First-principles data

Within PBEsol, full-Heusler MnCo₂Ge (at 2.5 GPa) (remark: without LO-TO splitting) is found to have an ω_max(Γ) of 283 cm⁻¹. Within BEEF-vdW, D022 tantalum trialuminide (+2% biaxial strain in the (001) plane) (remark: without LO-TO splitting) is found to have an ω_max(Γ) of 325 cm⁻¹. Within PBEsol, ordered AlAs₀.₂₅Sb₀.₇₅ in Amm2 (at 2 GPa) (remark: without LO-TO splitting) is found to have an ω_max(Γ) of 359 cm⁻¹. Within SevenNet-l3i5+D3(BJ) (machine-learned potential), Cu₂InAlSe₄ in I4̄ (-0.75% biaxial strain in the (001) plane) (remark: without LO-TO splitting) is found to have an ω_max(Γ) of 348 cm⁻¹. ordered Cd₀.₇₅Hg₀.₂₅Te in R3m was studied in PET-MAD-S 1.6 (machine-learned potential) (remark: without LO-TO splitting), where its ω_max(Γ) equals 155 cm⁻¹. Within r2SCAN, Cd₃S₂Se in Immm (remark: without LO-TO splitting) is found to have an ω_max(Γ) of 242 cm⁻¹. orthorhombic PtSi in Pnma (-1.5% biaxial strain in the (100) plane) was studied in HSE06 (remark: without LO-TO splitting), where its ω_max(Γ) equals 426 cm⁻¹. HfScSi in Ima2 was studied in HSE06 (remark: without LO-TO splitting), where its ω_max(Γ) equals 315 cm⁻¹. Within SG4, CsIF in I4/mmm (remark: without LO-TO splitting) is found to have an ω_max(Γ) of 252 cm⁻¹. Within r2SCAN+D3(BJ), TaNbCS₂ in C2/m (on the lattice of TaNbCSe2) (remark: without LO-TO splitting) is found to have an ω_max(Γ) of 591 cm⁻¹. SiS2 in Pna21 (+1.5% biaxial strain in the (001) plane, other dimensions held) was studied in PET-OMAD-S (machine-learned potential) (remark: without LO-TO splitting), where its ω_max(Γ) equals 557 cm⁻¹. As measured, unstrained SiS2 (bulk chain structure of edge-sharing tetrahedra, Ibam) has a highest zone-centre phonon of 630 cm⁻¹ (Raman). Within r2SCAN, KCuS in Pnma (remark: without LO-TO splitting) is found to have an ω_max(Γ) of 421 cm⁻¹. Within PBEsol, Nb₂Fe₃Co in R3̄m (remark: without LO-TO splitting) is found to have an ω_max(Γ) of 339 cm⁻¹. Nb2C in P-3m1 (+0.8% biaxial strain in the (10-10) plane) was studied in HSE06 (remark: without LO-TO splitting), where its ω_max(Γ) equals 648 cm⁻¹. Within LDA, Ca₂AgSb in Fm3̄m (remark: without LO-TO splitting) is found to have an ω_max(Γ) of 185 cm⁻¹. Within PBEsol, In₄AlPAs₄ in R3m (-1% uniaxial strain along [11-20]) (remark: without LO-TO splitting) is found to have an ω_max(Γ) of 354 cm⁻¹.